crystal  symmetry  case  theory  remark  result  lab value
GeBi2Sb2Se7  P-3m1  -  GLLB-SC  -  CBM effective mass 0.15 m_e  -
NiPtS2  P-3m1  on the lattice of PdPtS2  PBE+rVV10L  -  calculated bandgap 0.00 eV  -
ordered W0.5Mo0.5B2  P-6m2  -  DFT-PBEsol  -  density 9.879 g cm⁻³; mean nearest-neighbour distance 1.932 Å  -
2H-SiC  -  -  CHGNet 0.3.0 (machine-learned potential)  -  cell volume per atom 10.5 A^3/atom  volume 10.34 Å³/atom (diffraction)
ordered Sn0.5Ge0.5S2  -  atomically thin sheet  HSE06@PBE  -  electron affinity (EA) 5.38 eV  -
Sn3N4  I-43d  -  PET-OMAD-S+D3(BJ) (machine-learned potential)  -  modulus of rigidity (Hill average) 25.50 GPa; VRH Young's modulus 69.18 GPa; elastic tensor component C11 85.50 GPa; elastic tensor component C12 77.81 GPa; elastic tensor component C44 67.66 GPa; ν (Hill average) 0.356  Sn3N4 (γ, spinel, Fd-3m): shear modulus 64 GPa (nanoindentation)
zinc-blende SiGe  F-43m  -  PET-MAD-S 1.6 (machine-learned potential)  -  cell volume per atom 21.4 A^3/atom  -
Cu3Ni  R-3m  -  DFT-r2SCAN  doubtful  mean carrier speed at the Fermi energy 5.799 10⁵ m/s  -
NiSi2  Fm-3m  uniaxial strain ε = -2% along [001]  GFN1-xTB (tight binding)  without LO-TO splitting  highest optical phonon frequency at Γ 218 cm-1  -
Ni3Fe5  Cmmm  (100)-plane biaxial strain: -1.2%  DFT (LDA)  -  mean density of states in a window of roughly ±0.2 eV centred on EF 1.405 states/eV per atom; spin polarization around the Fermi energy 13.38 %; largest local magnetic moment (spin contribution) 1.722 Bohr magnetons; total energy per atom referenced to zero strain 5.226 meV/atom; mean in-plane stress σ∥ (positive = tensile) -6.664 GPa  -
Sn4CuAu3  P2/m  (010)-plane biaxial strain: -0.8%  DFT-r2SCAN  -  mean density of states in a window of roughly ±0.2 eV centred on EF 0.315 states/eV per atom; total energy per atom referenced to zero strain 1.047 meV/atom; mean in-plane stress σ∥ (positive = tensile) -0.970 GPa  -
Hg3SeTe2  P3m1  -  DFT-PBE  doubtful: the k-mesh, or the interpolation on it, may be too coarse  modulus of rigidity (Hill average) 12.39 GPa; VRH Young's modulus 33.37 GPa; elastic tensor component C11 56.22 GPa; elastic tensor component C12 28.67 GPa; ν (Hill average) 0.347; vL (polycrystal) 2.660 km s⁻¹  -